| Formula | Symmetry | System | Functional | Remark | V/N [Å³ per atom] | experimental value |
|---|---|---|---|---|---|---|
| Ta2P | I4/mcm | - | HSE06 | - | 15.4 | - |
| C8H26Al2N4 | P-1, triclinic | +2% isotropic strain within the (001) plane | r²SCAN+D3(BJ)-ATM | - | 8.5 | - |
| Al5As4In2P3 | R3m, rhombohedral | at p = 0.5 GPa | PBEsol | - | 23.1 | - |
| MnS6Y2Zr | R3, rhombohedral | -1.6% isotropic strain within the (10-10) plane | r2SCAN | - | 22.6 | - |
| CoFe3Si4 | R3, rhombohedral | - | r2SCAN | doubtful | 10.8 | - |
| Au2CoNi2 | I4mm, tetragonal | - | EAM (force field) | - | 13.4 | - |
| CH6BF4N3 | R3m, rhombohedral | at p = 4 GPa | rVV10 | - | 7.7 | CH6BF4N3 (R3m) at ambient pressure: volume 9.73 Å³/atom (diffraction) |
| Hg2Pb2SeTe3 | P-4m2, tetragonal | - | LAK | - | 41.9 | - |
| Pb5Mg2Se2Te5 | R3m | +1.5% biaxial strain in the (0001) plane | GFN1-xTB (tight binding) | - | 26.7 | - |
| Ba2HfSSeTe2 | Immm, orthorhombic | - | PBEsol | - | 31.3 | - |
| Co7Mo6 | R-3m, rhombohedral | - | r2SCAN | - | 12.8 | volume 12.90 Å³/atom (diffraction) |
| CoIr3 | I4/mmm, tetragonal | - | PBEsol | - | 13.2 | - |
| D03-ordered AlFe3 | - | +2% isotropic strain within the (111) plane | SCAN+rVV10 | doubtful | 12.1 | - |
| B2 NiO | - | - | PBEsol | not the ground state; doubtful: the cell isn't fully relaxed | 8.2 | NiO (Fm-3m): volume 9.08 Å³/atom (diffraction) |
| Ag2AsCuSe4 | Fmm2, orthorhombic | - | PBEsol | - | 23.8 | - |
| Ga2O6Sr3 | R-3c, rhombohedral | - | PBEsol | - | 15.3 | - |